Computed values

Q: What does vdW-DF-cx give for Li$_2$Sn$_3$SiTe$_6$ [C2/m]?
A: The DOS within ~0.4 eV of E$_F$ is 0.374 states/eV per atom.

Task: estimate the PBEsol+D3(BJ) result for Pu2Rh2In [P4/mbm].
Answer: volume 19 Å3/atom

Q: What does PBE0 give for As$_2$S$_3$ (diarsenic trisulfide) [P$\bar{1}$] (under biaxial strain of +2% in the (001) plane, other dimensions fixed)?
A: The computed band-gap energy is 3.6 eV.
In the lab, unstrained As2S3 (orpiment, P21/c) shows a band gap of 2.6 eV (approximate).

Q: What does DFT (LDA) give for Ta$_2$TiSi$_3$C$_6$ [P3m1] (biaxial ε$_∥$ = +3%, (11$\bar{2}$0) plane) (remark: doubtful: the average over energy may be far from the value at the Fermi level itself, and can even change the other way)?
A: The DOS within ~0.4 eV of E$_F$ is 0.326 states/eV per atom.

Task: estimate the DFT (PBEsol) result for BiInNa2I6 [#146] (+0.5% biaxial strain in the (0001) plane) (remark: doubtful).
Answer: effective mass of electrons 0.54 mₑ

Task: estimate the DFT (r2SCAN) result for BaLuCuFeO$_5$ [P4mm] (remark: not the ground state).
Answer: lattice parameter a 3.849 Å, c-axis length 7.718 Å, density ρ 7.432 g/cm3 and average nearest-neighbour interatomic distance 2.062 Å
Measurements on it find a = 3.85, c = 7.637 Å (diffraction).

Task: estimate the DFT (r2SCAN) result for MgCo2BiO6 [R3] (-2% biaxial strain in the (0001) plane).
Answer: DOS within ~0.2 eV of E$_F$ 0.376 states/eV per atom, strain-induced change in total energy 9.760 meV per atom and average in-plane stress (tensile positive) -7.663 GPa

Q: What does DFT (PBEsol) give for intermetallic Ni$_8$Ga [I4/mmm]?
A: The elastic constant C$_{13}$ is 181.8 GPa, the elastic constant C$_{33}$ is 298.5 GPa, the elastic constant C$_{44}$ is 134.3 GPa, the maximum atom-resolved spin moment is 0.437 μ_B, the polycrystalline Poisson's ratio ν (Hill average) is 0.311 and the longitudinal sound speed in the polycrystalline material is 6.091 km s⁻¹.

Task: estimate the DFT (PBEsol) result for intermetallic Cu$_3$Sn [P6$_3$/mmc].
Answer: volume 14 Å3/atom
In the lab, Cu3Sn (Cmcm) shows a volume of 14.29 Å³/atom (293 K, diffraction).

Task: estimate the hybrid DFT (HSE06) result for La6GdSe8 [Fm-3m].
Answer: formation energy -2.2 eV atom⁻¹

Q: What does DFT (r2SCAN) give for the magnesium copper indium sulfide MgCu$_2$In$_2$S$_5$ [P1]?
A: The computed minimum vertical band gap is 0.321 eV.

Q: What does DFT (r2SCAN) give for V10NbW [P2/m]?
A: The volume is 14 Å3/atom.